First-principles data

| formula | space group | case | theory | remark | result | measured |
|---|---|---|---|---|---|---|
| rhombohedral Al2PAs | R3m | - | GFN1-xTB (tight binding) | - | V/N 21.4 Å³/atom | - |
| KNO3 phase IV | Pnma | - | HSE06@PBE | - | computed band gap 4.94 eV | - |
| InGaCuO4 | R3m | +1% uniaxial strain along [0001] | GGA-PBEsol | - | magnetization M 0.14 μB/atom | - |
| orthorhombic GaB3N2As2 | Pmm2 | same cell size and shape as GaB3N2P2 | rVV10 | - | nearest-neighbor distance averaged over all atoms 1.607 Å; mean first-shell distance ⟨R⟩ for the As site 1.924 Å | - |
| orthorhombic TiMnB | Fmmm | - | GGA-PBEsol | - | density 6.287 g/cm3; nearest-neighbor distance averaged over all atoms 2.222 Å; lattice constant a 4.370 Å; unit cell dimension b 7.130 Å; c-axis lattice parameter 7.704 Å; mean distance d_avg of the 15 nearest atoms from the Ti site 2.586 Å | - |
| orthorhombic Li2ScTa | Pmm2 | uniaxial [100] strain of +1.5%, laterally clamped | r²SCAN | - | computed band gap 0.00 eV | - |
| AgCu2In | P3m1 | - | PBE+D3(BJ) | - | computed band gap 0.00 eV | - |
| trigonal AgCu | P3m1 | (11-20) plane strained biaxially by -1.5% | EAM (force field) | - | E_strain 3.916 meV per atom; average in-plane stress (tensile positive) -2.701 GPa | - |
| rhombohedral Pb2NBr | R-3m | - | PET-MAD-S 1.6 (machine-learned potential) | without LO-TO splitting | highest optical phonon frequency at Γ 356 cm^-1 | - |
| Cs2NaPb3I9 | P-3m1 | - | PET-OMAD-S (machine-learned potential) | without LO-TO splitting | highest optical phonon frequency at Γ 126 cm^-1 | - |
| trigonal GeSi2 | P3m1 | - | DFT-LDA | - | computed band gap 0.48 eV | - |
| rhombohedral Zr3CN | R3c | (0001) plane strained biaxially by +1% | GGA-PBEsol | - | strain perpendicular to the (0001) plane -0.656 % | - |
| rock-salt MgO | - | (111) plane strained biaxially by +2.4% | PET-OMAD-S (machine-learned potential) | - | V/N 9.8 Å³/atom | unstrained MgO (Fm-3m): volume 9.33 Å³/atom (diffraction) |
| SrAu2As2 | P4/nmm | - | SevenNet-l3i5 (machine-learned potential) | without LO-TO splitting | highest optical phonon frequency at Γ 184 cm^-1 | - |
| tetragonal Pb3S2Se | I4/mmm | (001) plane strained biaxially by +0.8% | WC | - | CBM effective mass 0.14 m_0 | - |
| MgPb | R-3m | - | PET-OMAD-S (machine-learned potential) | - | V/N 25.5 Å³/atom | - |
| hexagonal VCuO2 | P6_3/mmc | under 3 GPa | revPBE | - | magnetization M 0.50 μB/atom | - |
| trigonal H2CoO2 | P-3m1 | - | DFT-LDA | doubtful: the average over energy may be far from the value at the Fermi level itself, and can even change the other way | average DOS within approximately ±0.2 eV of the Fermi level 0.906 states/eV per atom | - |
| monoclinic Ni4In3Al3 | P2/m | -2.4% [100] uniaxial strain | PW91 | - | average DOS within approximately ±0.2 eV of the Fermi level 0.318 states/eV per atom | - |
| orthorhombic GeSi2N4 | Imma | -2.4% biaxial strain parallel to (001), zero out-of-plane strain | GGA-PBE | doubtful | E_strain 22.19 meV per atom | - |
| hexagonal Sc2F3Cl3 | P-6m2 | - | GGA-PBEsol | - | minimum optical phonon frequency ω_min at the Γ point (imaginary modes negative) -191.4 cm^-1 | - |
| tetragonal CdSnO2 | P4/nmm | under 2 GPa | HSEsol | - | computed band gap 1.66 eV | - |
| orthorhombic SiGe | I2_12_12_1 | - | GFN1-xTB (tight binding) | - | V/N 23.1 Å³/atom | - |
| Ca3P2 | P-3m1 | - | PBE0 | - | computed Eg^dir 3.077 eV | - |